L12 YPt3 in Pm-3m
functional: DFT (PBEsol)
density of states within about 0.2 eV of the Fermi energy: 0.686 states/eV per atom
Fermi velocity averaged over the Fermi surface: 4.140 10⁵ m/s
Voigt–Reuss–Hill shear modulus: 86.69 GPa
isotropic Young's modulus in the Voigt–Reuss–Hill (VRH) scheme: 226.9 GPa
elastic stiffness c11: 282.1 GPa
elastic stiffness c12: 155.3 GPa

PtCu3 in Fm-3m
functional: DFT (PBEsol)
density of states within about 0.2 eV of the Fermi energy: 0.320 states/eV per atom
Fermi velocity averaged over the Fermi surface: 7.543 10⁵ m/s
ħω_p (directional average): 6.501 eV
ρ × λ (directional average): 9.288 10⁻¹⁶ Ω m²

δ-Al3Ni2 in P-3m1, at 4 GPa
functional: DFT-LDA
density of states within about 0.2 eV of the Fermi energy: 0.247 states/eV per atom

MoTiC in I4_1md
functional: r2SCAN meta-GGA
density of states within about 0.2 eV of the Fermi energy: 0.617 states/eV per atom
Voigt–Reuss–Hill shear modulus: 72.95 GPa
isotropic Young's modulus in the Voigt–Reuss–Hill (VRH) scheme: 195.4 GPa
elastic stiffness c11: 435.5 GPa
elastic stiffness c12: 140.2 GPa
elastic stiffness c13: 112.8 GPa

MgAu2Sc in Fm-3m
functional: MS2
density of states within about 0.2 eV of the Fermi energy: 0.471 states/eV per atom
Fermi velocity averaged over the Fermi surface: 7.939 10⁵ m/s

Al3Cu in Cmmm
functional: DFT-LDA
density of states within about 0.2 eV of the Fermi energy: 0.346 states/eV per atom
Fermi velocity averaged over the Fermi surface: 10.45 10⁵ m/s

hcp Cd in P63/mmc, -0.75% biaxial strain in the (10-10) plane
functional: DFT (PBE)
remark: doubtful
density of states within about 0.2 eV of the Fermi energy: 0.267 states/eV per atom
E_strained − E_unstrained: 0.632 meV per atom

hexagonal close-packed Lu, under 1.5 GPa pressure
functional: LAK
density of states within about 0.2 eV of the Fermi energy: 1.474 states/eV per atom
Fermi velocity averaged over the Fermi surface: 3.458 10⁵ m/s

hcp Hf, under 3 GPa pressure
functional: MS2
density of states within about 0.2 eV of the Fermi energy: 0.725 states/eV per atom
Fermi velocity averaged over the Fermi surface: 3.870 10⁵ m/s

zinc blende SnGe, biaxially strained by +0.8% in the (001) plane
functional: DFT (PBEsol)
density of states within about 0.2 eV of the Fermi energy: 0.050 states/eV per atom
Voigt–Reuss–Hill shear modulus: 30.34 GPa
isotropic Young's modulus in the Voigt–Reuss–Hill (VRH) scheme: 75.98 GPa
E_strained − E_unstrained: 0.791 meV per atom
mean in-plane stress (negative in compression): 0.565 GPa
νH: 0.252

cubic Laves phase Zn2Hf, biaxially strained by +1.6% in the (001) plane
functional: DFT (PBE)
density of states within about 0.2 eV of the Fermi energy: 1.123 states/eV per atom

B1 TiC
functional: DFT-LDA
density of states within about 0.2 eV of the Fermi energy: 0.149 states/eV per atom
Voigt–Reuss–Hill shear modulus: 197.1 GPa
isotropic Young's modulus in the Voigt–Reuss–Hill (VRH) scheme: 480.2 GPa
elastic stiffness c11: 592.7 GPa
elastic stiffness c12: 129.7 GPa
elastic stiffness c44: 177.0 GPa
measured: shear modulus = 182 GPa (cubic, 293 K, polycrystal average from single-crystal data), Young's modulus = 430 GPa (whisker), C11 = 512 GPa (single crystal), C12 = 113 GPa, C44 = 175 GPa (NaCl structure)

WSi in P-6m2
functional: DFT-LDA
density of states within about 0.2 eV of the Fermi energy: 0.322 states/eV per atom
Fermi velocity averaged over the Fermi surface: 5.034 10⁵ m/s

Heusler AlPd2Sc
functional: DFT (PBEsol)
density of states within about 0.2 eV of the Fermi energy: 0.472 states/eV per atom
Fermi velocity averaged over the Fermi surface: 6.359 10⁵ m/s
Voigt–Reuss–Hill shear modulus: 42.20 GPa
isotropic Young's modulus in the Voigt–Reuss–Hill (VRH) scheme: 115.5 GPa
elastic stiffness c11: 180.7 GPa
elastic stiffness c12: 128.0 GPa

AlCu2Ti in Fm-3m
functional: r2SCAN meta-GGA
density of states within about 0.2 eV of the Fermi energy: 0.387 states/eV per atom
Fermi velocity averaged over the Fermi surface: 5.465 10⁵ m/s

hcp Re in P6_3/mmc, under 6 GPa pressure
functional: DFT (PBEsol)
density of states within about 0.2 eV of the Fermi energy: 0.831 states/eV per atom
Fermi velocity averaged over the Fermi surface: 5.644 10⁵ m/s